Simulation summary

rock-salt KBr (Fm-3m) | PET-OMAD, Reuss's bound at 300 K, on a structure that the potential relaxed and DFT didn't | bulk modulus B: 12 GPa; vs experiment: bulk modulus = 15 GPa (adiabatic)
zinc-blende InSb (F-43m) | HSE06+D3 | theoretical minimum direct band gap: 0.60 eV; vs experiment: band gap = 0.18 eV (zincblende, 298 K)
wolframite-type MgMoO4 | HSE06+D3 | unit-cell parameter a: 4.650 Å | lattice parameter b: 5.638 Å | unit-cell parameter c: 4.843 Å | β: 90.03 °
ilmenite-type MgTiO3 | PBE0 (remark: the highest polar mode's) | zone-center transverse-optic mode frequency ω_TO: 729 cm-1
NaLuS2 (R-3m) | r²SCAN+D4 | V/N: 21 Å³/atom; vs experiment: volume = 21.49 Å³/atom (293 K, diffraction)
graphite (C) (P63/mmc) | BLYP (remark: it relaxed far from the starting structure) | unit-cell parameter a: 2.474 Å | unit-cell parameter c: 14.723 Å; vs experiment: a = 2.461, c = 6.697 Å (graphite)
Tl2TeBr6 (P4/mnc) | optB86b-vdW | formation energy from the elements: -0.6 eV per atom
tetragonal Fe2B (I4/mcm) | r²SCAN0 | site-resolved spin magnetic moment of Fe: 3.15 Bohr magnetons; vs experiment: ordered moment = 1.9 μB (tetragonal CuAl2-type, for Fe)
NaIn(TeO3)2 (Pbca) | BLYP | V/N: 17 Å³/atom; vs experiment: volume = 14.96 Å³/atom (298 K, diffraction)
orthorhombic SrHfO3 (Pnma) | vdW-DF-cx | formation energy from the elements: -3.5 eV per atom; vs experiment: formation enthalpy = -426.26 kcal/mol (298 K)
RuGa2 (Fddd) | PET-OMATPES (a learned potential that was trained on r²SCAN), at its own relaxed structure and not DFT's | formation energy from the elements: -0.4 eV per atom; vs experiment: formation enthalpy = -123 kJ/mol (powder, high-temperature direct synthesis calorimetry)
Mg2Cu (Fddd) | revTPSS | unit-cell parameter a: 5.232 Å | lattice parameter b: 8.921 Å | unit-cell parameter c: 18.189 Å; vs experiment: a = 5.284, b = 9.07, c = 18.25 Å (diffraction, on the paper's own axes)
Ca3Ga3TaSi2O14 (P321) | LDA | unit-cell parameter a: 7.982 Å | unit-cell parameter c: 4.920 Å; vs experiment: a = 8.098, c = 4.977 Å (single crystal, 100 K, single-crystal X-ray diffraction)
MoI2 (Cmce) | r²SCAN+U+rVV10 | formation energy from the elements: -0.1 eV per atom; vs experiment: formation enthalpy = -105 kJ/mol
cubic NaClO3 | optB88-vdW | elastic tensor component C33: 61.4 GPa | elastic tensor component C44: 13.5 GPa | elastic tensor component C66: 13.5 GPa; vs experiment: C44 = 11.6 GPa (cubic, single crystal, 298 K)
HfAu2 (I4/mmm) | r²SCAN+rVV10 | unit-cell parameter a: 3.534 Å | unit-cell parameter c: 8.696 Å; vs experiment: a = 3.527, c = 8.663 Å (MoSi2 type)
tetragonal CsO2 | revPBE+D3 | formation energy from the elements: -0.9 eV per atom; vs experiment: formation enthalpy = -286 kJ/mol (298 K, Kubaschewski thermochemical tables)
Nb5Si3 (I4/mcm) | LAK | unit-cell parameter a: 6.641 Å | unit-cell parameter c: 12.005 Å; vs experiment: a = 10, c = 5.07 Å (β, W5Si3 type)
sylvite (KCl) | HSE06 | unit-cell parameter a: 6.344 Å; vs experiment: a = 6.293 Å (sylvite)
rutile MnF2 | revPBE+D3 (remark: D3 may have made this false) | V/N: 13 Å³/atom; vs experiment: volume = 13.10 Å³/atom (diffraction)
Pb2(VO)3(SeO3)5 (Pnma) | PBE0 | theoretical minimum direct band gap: 4.75 eV
EuSe2 (I4/mcm) | HSE06+D3 | site-resolved spin magnetic moment of Eu: 6.90 Bohr magnetons
cyanospinel K2Zn(CN)4 | LDA | formation energy from the elements: -0.1 eV per atom; vs experiment: formation enthalpy = -100 kJ/mol (298 K)
Bi2Ge3O9 (P63/m) | vdW-DF2 | elastic tensor component C33: 66.8 GPa | elastic tensor component C44: 25.8 GPa | elastic tensor component C66: 35.5 GPa
half-Heusler HfNiSn | BLYP | modulus of elasticity in shear (isotropic): 67.0 GPa | polycrystalline Young's modulus E: 168 GPa | aggregate Poisson's ratio: 0.251 | elastic tensor component C11: 206 GPa | elastic tensor component C12: 65.5 GPa | elastic tensor component C13: 65.5 GPa; vs experiment: shear modulus = 65.9 GPa (half-Heusler, isotropic polycrystal, printed as c44, RUS), Young's modulus = 161.1 GPa (half-Heusler, polycrystal, RUS), Poisson's ratio = 0.223 (half-Heusler, polycrystal, hot-pressed)
antifluorite Mg2Ge (Fm-3m), at the r2SCAN+D4 geometry | r2SCAN (remark: of the electrons alone, at long wavelengths) | optical refractive index: 3.59 | birefringence magnitude: 0.000; vs experiment: refractive index = 3.73
Mg3Al2Si3O12 (Ia-3d) | BLYP | elastic tensor component C33: 244 GPa | elastic tensor component C44: 68.2 GPa | elastic tensor component C66: 68.2 GPa; vs experiment: C44 = 90 GPa (pyrope, garnet, single crystal, 298 K)
anatase (TiO2) | PBE0 | highest vibrational frequency at Γ including longitudinal-transverse optical splitting: 888 cm-1
ZrCl3 (P63/mcm) | B3LYP (remark: it relaxed far from the starting structure) | formation energy from the elements: -2.0 eV per atom; vs experiment: ZrCl3 (phase not stated): formation enthalpy = -171 kcal/mol, or -1.85 eV/atom (298 K)
lawrencite (FeCl2) | PBEsol | site-resolved spin magnetic moment of Fe: 3.39 Bohr magnetons; vs experiment: ordered moment = 4.4 μB (hexagonal, for Fe, neutron diffraction)
α-Y | revPBE+D3 | bulk modulus B: 42 GPa; vs experiment: bulk modulus = 41.2 GPa (298 K)
SrBi2Nb2O9 (Cmc21) | r²SCAN0 | theoretical minimum direct band gap: 4.71 eV; vs experiment: band gap = 3.43 eV (powder, UV-visible absorption edge)